Computed values

AsTaTe₄ (#65) (at a pressure of 1 GPa) was studied in DFT (LDA), where its density of states within about 0.2 eV of the Fermi level equals 0.402 states/eV per atom.

Within DFT (LDA), B1 lead sulfide (input structure: Pmmn, No. 59) is found to have a volume of 25.0 Å³ per atom. Experiment gives it a volume of 26.06 Å³/atom (250 K, diffraction).

Within MACE-MPA-0 (machine-learned potential), Be₃ZnS₂Se₂ (#156) is found to have an elastic constant C44 of 36.18 GPa, a Poisson's ratio (Hill average) of 0.274, a longitudinal speed of sound in a polycrystal of 6.085 km/s, a transverse speed of sound in a polycrystal of 3.393 km/s and an elastic Debye temperature of 432.1 K.

ordered TiSi₀.₅Ge₁.₅ (#5) (uniaxial [001] strain of +0.5%) was studied in DFT-PBEsol, where its calculated band gap equals 0.00 eV.

Within DFT-r2SCAN, RuPt (P4/mmm) (+0.8% biaxial strain in the (001) plane) is found to have a lowest optical phonon at the zone centre (negative if imaginary) of 157.0 cm⁻¹.

Within DFT-PBEsol, BP (boron phosphide) (#216) (at the lattice parameters of BAs) is found to have a mean distance to the nearest neighbour of 2.070 Å and a mean distance from the P site to its 4 nearest neighbours of 2.070 Å.

Within DFT-r2SCAN, InGaAlP3 (Cm) (-1.6% biaxial strain in the (100) plane) is found to have a volume of 21.5 Å³ per atom.

Within revPBE+D3, SiO₂ (silica) (#46) (remark: doubtful: it relaxed to a cell whose proportions differ from the given one's by over 8%) is found to have a calculated band gap of 6.26 eV. Experimentally, SiO2 (phase not stated) has a band gap of 9.0 eV (indirect).

Within DFT-PBE, Sr₅Si₃ (#140) (biaxially strained by +1.5% in the (001) plane) is found to have a calculated band gap of 0.00 eV.

MnFePtNi (Pmmm) was studied in PET-OMat-S (machine-learned potential), where its formation energy equals -0.17 eV per atom.

Within PET-MAD-S 1.6 (machine-learned potential), In₅PS₄Cl₂ (#38) is found to have a volume of 28.3 Å³ per atom.

ordered Ge₀.₃Si₀.₇ (#160) (biaxially strained by +1% in the (0001) plane) was studied in PET-OMAD-S (machine-learned potential), where its energy relative to the unstrained cell equals 2.265 meV/atom and its mean in-plane stress, positive in tension equals 1.730 GPa.

Within DFT-r2SCAN, Li₅FeGe₂O₈ (#5) is found to have a magnetic moment of 0.31 μB per atom.

Within DFT-HSE06, Mn₃AgN (#115) is found to have a calculated band gap of 0.00 eV.

ordered K₀.₅Na₀.₅HS (#6) (biaxially strained by -1% in the (001) plane) was studied in HSE06@PBE, where its calculated smallest direct gap equals 3.908 eV.

Within DFT-PBEsol, ordered HgSe₀.₄Te₀.₆ (#160) (biaxially strained by +3% in the (001) plane) is found to have a volume of 34.3 Å³ per atom.